{"formula": "La2SiO4(CN2)", "sg": "P21/c, no. 14", "xc": "r2SCAN meta-GGA", "volume [Å³ per atom]": 13.4}
{"formula": "Sc2Si2O7", "sg": "P21/m, no. 11", "xc": "r2SCAN+rVV10", "ρ_calc [g/cm3]": 3.51, "formation energy ΔEcp relative to the most competing phases [meV/atom]": 60, "cohesive energy per atom [eV per atom]": 6.88, "experiment": "Sc2Si2O7 (thortveitite, C2/m): density = 3.3 g/cm³"}
{"formula": "ZnS(11-20) surface", "sg": "P63mc, no. 186", "xc": "r2SCAN+rVV10", "semi-local DFT electron affinity (EA) [eV]": 3.64, "semilocal ionization energy [eV]": 6.35, "experiment": "ZnS (phase not stated): ionisation energy = 7.5 eV; ZnS (zincblende, F-43m): electron affinity = 3.9 eV"}
{"formula": "Sc3InN2", "sg": "P63/mmc, no. 194", "xc": "r2SCAN+rVV10", "shear modulus G [GPa]": 96, "Young modulus [GPa]": 231}
{"formula": "BiInTe", "sg": "Pnma, no. 62", "xc": "vdW-DF-cx", "volume [Å³ per atom]": 33.3}
{"formula": "SrCa3Sn4O12(101) surface", "sg": "Pm, no. 6", "xc": "r2SCAN meta-GGA", "γ_surf [J/m²]": 1.39}
{"formula": "pyroxene-type BiGaO3(001) surface", "xc": "r2SCAN+rVV10", "semilocal ionization energy [eV]": 6.60, "semi-local DFT electron affinity (EA) [eV]": 4.26}
{"formula": "La4Ti3O12", "sg": "R-3, no. 148", "xc": "DD-r2SCANH with spin-orbit coupling", "theoretical VBM–CBM gap [eV]": 5.00, "experiment": "band gap = 3.95 eV (powder, diffuse reflectance onset)"}
{"formula": "K3W2N5", "sg": "I41, no. 80", "xc": "an optimally tuned hybrid with spin-orbit coupling", "theoretical VBM–CBM gap [eV]": 3.57}
{"formula": "AuSn7Ge16O48", "sg": "C2, no. 5", "xc": "HSE06 hybrid DFT", "theoretical VBM–CBM gap [eV]": 2.10}
{"formula": "monoclinic CuMnO2(100) surface", "xc": "r2SCAN+rVV10", "γ_surf [J/m²]": 0.59}
{"formula": "LiBa3Sn3", "sg": "C2/m, no. 12", "xc": "r2SCAN+rVV10", "crystal elongation from the Wulff construction": 1.15, "degree of flatness of the equilibrium particle shape": 1.087, "relative area of the most exposed facet family in the Wulff construction [%]": 25, "Wulff-shape surface energy Σγ_hkl A_hkl/ΣA_hkl [J/m²]": 0.60, "nanoparticle formation energy (size 5 nm) [eV per atom]": -0.593, "Wulff shape sphericity Ψ": 0.92}
{"formula": "BiTeSe", "sg": "C2/m", "xc": "HSE06 hybrid DFT", "theoretical VBM–CBM gap [eV]": 0.68}
{"formula": "MgTiNi", "sg": "P4/nmm, no. 129", "xc": "r2SCAN meta-GGA", "ρ_calc [g/cm3]": 4.62, "formation energy ΔEcp relative to the most competing phases [meV/atom]": 42, "cohesive energy per atom [eV per atom]": 3.91, "Fermi-level density of states [per eV per atom]": 0.86}
{"formula": "C6H8N4S", "sg": "P21/c", "xc": "G₀W₀@r2SCAN, before the exciton", "theoretical G0W0 band gap without excitonic effects [eV]": 5.08}
{"formula": "Ga4Al2O9", "sg": "C2/m, no. 12", "xc": "HSE06 hybrid DFT", "theoretical smallest direct gap [eV]": 4.79}